{"compound": "zircon-type HfSiO4", "system": "at 20 GPa", "method": "r2SCAN meta-GGA", "theoretical VBM–CBM gap [eV]": 6.42, "measured": "HfSiO4 (amorphous) at ambient pressure: band gap 6.0 eV"}
{"compound": "α-PbO2-type GeO2", "space_group": "Pbcn", "method": "r2SCAN+D3(BJ)-ATM", "theoretical VBM–CBM gap [eV]": 2.88, "measured": "GeO2 (rutile, P42/mnm): band gap 4.68 eV"}
{"compound": "V3C2", "space_group": "R-3c", "method": "r2SCAN+SOC", "theoretical VBM–CBM gap [eV]": 0.00}
{"compound": "Al1 Cd1 S1 Sb1", "space_group": "R3m, rhombohedral", "method": "HSE06 hybrid DFT", "theoretical VBM–CBM gap [eV]": 1.04}
{"compound": "3C-SiC", "system": "+1% biaxial strain in the (110) plane", "method": "PBEsol+D3", "theoretical VBM–CBM gap [eV]": 1.15, "measured": "unstrained SiC (β (cubic, 3C), F-43m): band gap 2.3 eV"}
{"compound": "MgZnO2", "space_group": "P-4m2", "system": "at 3 GPa", "method": "HSE06 hybrid DFT", "theoretical VBM–CBM gap [eV]": 3.63, "measured": "Mg0.5Zn0.5O (alloy): band gap 4.5 eV (film)"}
{"compound": "Hf3 N4 Ta1", "space_group": "P-6m2, hexagonal", "method": "HSE12s", "theoretical VBM–CBM gap [eV]": 0.00}
{"compound": "Ge3 S2 Sn2 Te3", "space_group": "Cm, monoclinic", "system": "+1% uniaxial strain along [100]", "method": "rMGGAC", "theoretical VBM–CBM gap [eV]": 0.60}
{"compound": "α-KrF2", "system": "at 2 GPa", "method": "HSE06+D3", "theoretical VBM–CBM gap [eV]": 5.22}
{"compound": "Hg1 S2 Se3 Zn4", "space_group": "R3m, rhombohedral", "method": "HSE06 hybrid DFT", "theoretical VBM–CBM gap [eV]": 1.80}
{"compound": "KAuF6", "space_group": "R-3", "system": "on the lattice of RbAuF6", "method": "RS-DDH", "theoretical VBM–CBM gap [eV]": 6.82}
{"compound": "4H-SnS2", "space_group": "P63mc", "system": "-1% biaxial strain in the (0001) plane", "method": "DD-r2SCANH", "theoretical VBM–CBM gap [eV]": 2.40, "measured": "unstrained SnS2 (4-layer polytype, P63mc): band gap 2.22 eV (optical absorption)"}